GaAgRb$_{2}$F$_{6}$ in Fm-3m, no. 225 was studied in HSE, where its calculated smallest direct band-gap energy E$_{g}$,dir equals 4.50 eV and its calculated SOC-corrected band gap equals 4.45 eV.
Y3MnS6 in Cmc21 was studied in HSE, where its calculated smallest direct band-gap energy E$_{g}$,dir equals 0.85 eV.
Within HSE, PuCuF$_{6}$ in P-1, no. 2 is found to have a calculated smallest direct band-gap energy E$_{g}$,dir of 3.49 eV.
Within HSE, TiPN$_{3}$ in P-1, no. 2 is found to have a calculated smallest direct band-gap energy E$_{g}$,dir of 2.17 eV and a calculated SOC-corrected band gap of 1.64 eV.
CaI$_{2}$·2H$_{2}$O in C2/m, no. 12 was studied in HSE, where its calculated smallest direct band-gap energy E$_{g}$,dir equals 5.20 eV, its calculated SOC-corrected band gap equals 4.94 eV and its calculated direct band gap with SOC equals 4.94 eV.
Ba2CaNpO6 in P21/c was studied in r2SCAN+U, where its calculated smallest direct band-gap energy E$_{g}$,dir equals 3.15 eV and its calculated SOC-corrected band gap equals 2.76 eV.
Within HSE, PaSr$_{2}$Tl$_{3}$Se$_{6}$ in C2/m, no. 12 is found to have a calculated smallest direct band-gap energy E$_{g}$,dir of 2.23 eV, a calculated SOC-corrected band gap of 2.05 eV and a calculated direct band gap with SOC of 2.11 eV.
Within HSE, Rb2LiAsS4 in Fddd is found to have a calculated smallest direct band-gap energy E$_{g}$,dir of 3.26 eV and a calculated SOC-corrected band gap of 3.25 eV.
Within HSE, La$_{4}$O$_{8}$PCl in Pmn2$_{1}$, no. 31 is found to have a calculated smallest direct band-gap energy E$_{g}$,dir of 6.12 eV and a calculated SOC-corrected band gap of 6.06 eV.
Rb2AgNp3O12 in R-3m was studied in r²SCAN, where its calculated smallest direct band-gap energy E$_{g}$,dir equals 1.14 eV and its calculated SOC-corrected band gap equals 0.63 eV.
Within HSE, Na$_{3}$CoC$_{2}$O$_{6}$Cl in Fd-3, no. 203 is found to have a calculated smallest direct band-gap energy E$_{g}$,dir of 4.49 eV.
Within r2SCAN+rVV10, AlAg$_{3}$Te$_{3}$ in P2$_{1}$/c, no. 14 is found to have a calculated smallest direct band-gap energy E$_{g}$,dir of 1.44 eV and a calculated SOC-corrected band gap of 1.34 eV.
Within HSE, ZnHgP$_{2}$O$_{7}$ in C2, no. 5 is found to have a calculated smallest direct band-gap energy E$_{g}$,dir of 4.62 eV, a calculated SOC-corrected band gap of 3.85 eV and a calculated direct band gap with SOC of 4.58 eV.
When BaF2 (Fm-3m) is measured, the band gap is 10.5 eV. When BaF2 (fluorite, Fm-3m) is measured, the smallest direct gap is 11.0 eV (single crystal, Γ15-Γ1 interband transition, above exciton peak, reflection spectra). orthorhombic barium difluoride in Pnma, no. 62 was studied in HSE, where its calculated smallest direct band-gap energy E$_{g}$,dir equals 9.12 eV and its calculated SOC-corrected band gap equals 9.09 eV.
PuZnNaO$_{5}$ in C2/c, no. 15 was studied in HSE, where its calculated smallest direct band-gap energy E$_{g}$,dir equals 2.79 eV.
Within HSE, MoScSr$_{2}$O$_{6}$ in C2/m, no. 12 is found to have a calculated smallest direct band-gap energy E$_{g}$,dir of 1.32 eV.
Within r2SCAN+rVV10, PaCdKCl$_{6}$ in P-31c, no. 163 is found to have a calculated smallest direct band-gap energy E$_{g}$,dir of 0.92 eV and a calculated SOC-corrected band gap of 0.23 eV.
RuPbF$_{5}$ in C2/c, no. 15 was studied in HSE, where its calculated smallest direct band-gap energy E$_{g}$,dir equals 2.68 eV.
CuK$_{2}$RbF$_{8}$ in P2/m, no. 10 was studied in HSE, where its calculated smallest direct band-gap energy E$_{g}$,dir equals 2.27 eV.
Within HSE, (C$_{6}$H$_{10}$O$_{4}$N$_{2}$)Cl$_{2}$ in P-1, no. 2 is found to have a calculated smallest direct band-gap energy E$_{g}$,dir of 4.38 eV and a calculated SOC-corrected band gap of 4.31 eV.
Ce$_{2}$TlLiS$_{4}$ in Cmcm, no. 63 was studied in HSE, where its calculated smallest direct band-gap energy E$_{g}$,dir equals 2.66 eV.
Ca5Cr3O13 in P1 was studied in HSE, where its calculated smallest direct band-gap energy E$_{g}$,dir equals 1.26 eV.
Within HSE, AlK$_{2}$HF$_{4}$ in P4/mmm, no. 123 is found to have a calculated smallest direct band-gap energy E$_{g}$,dir of 8.05 eV and a calculated SOC-corrected band gap of 7.43 eV.
Within r²SCAN, InCo$_{4}$CuSe$_{8}$ in F-43m, no. 216 is found to have a calculated smallest direct band-gap energy E$_{g}$,dir of 0.73 eV.
Within HSE, HgCa$_{2}$Cl$_{6}$ in C2/m, no. 12 is found to have a calculated smallest direct band-gap energy E$_{g}$,dir of 4.03 eV, a calculated SOC-corrected band gap of 3.75 eV and a calculated direct band gap with SOC of 4.00 eV.
Measurements on Rb2LiVO4 (Cmc21) find an optical gap of 3.8 eV (at an unstated temperature, by diffuse reflectance, on a polycrystalline sample). Rb2LiVO4 in Cmc21 was studied in GW (G0W0@r2SCAN), where its calculated smallest direct band-gap energy E$_{g}$,dir equals 6.95 eV, its quasiparticle residue at the top of the valence band equals 0.76, its QP weight at the CBM equals 0.76, its calculated SOC-corrected band gap equals 6.95 eV and its calculated direct band gap with SOC equals 6.95 eV.
CuCo$_{2}$As$_{2}$O$_{8}$ in P-1, no. 2 was studied in r2SCAN+U, where its calculated smallest direct band-gap energy E$_{g}$,dir equals 1.62 eV.
Within r²SCAN, IrCuAc$_{2}$O$_{8}$ in P-1, no. 2 is found to have a calculated smallest direct band-gap energy E$_{g}$,dir of 0.10 eV.
Ba2ZnBiSb in Cmc21 was studied in HSE, where its calculated smallest direct band-gap energy E$_{g}$,dir equals 0.56 eV, its calculated SOC-corrected band gap equals 0.23 eV and its calculated direct band gap with SOC equals 0.23 eV.
Within r²SCAN, VTiCrSe$_{4}$ in Cm, no. 8 is found to have a calculated smallest direct band-gap energy E$_{g}$,dir of 0.33 eV.
Within r²SCAN, PuTl$_{2}$Rb$_{3}$O$_{6}$ in C2/m, no. 12 is found to have a calculated smallest direct band-gap energy E$_{g}$,dir of 2.03 eV and a calculated SOC-corrected band gap of 1.67 eV.
Within HSE, IrCu$_{2}$GdSr$_{2}$O$_{8}$ in P4/mmm, no. 123 is found to have a calculated smallest direct band-gap energy E$_{g}$,dir of 0.83 eV.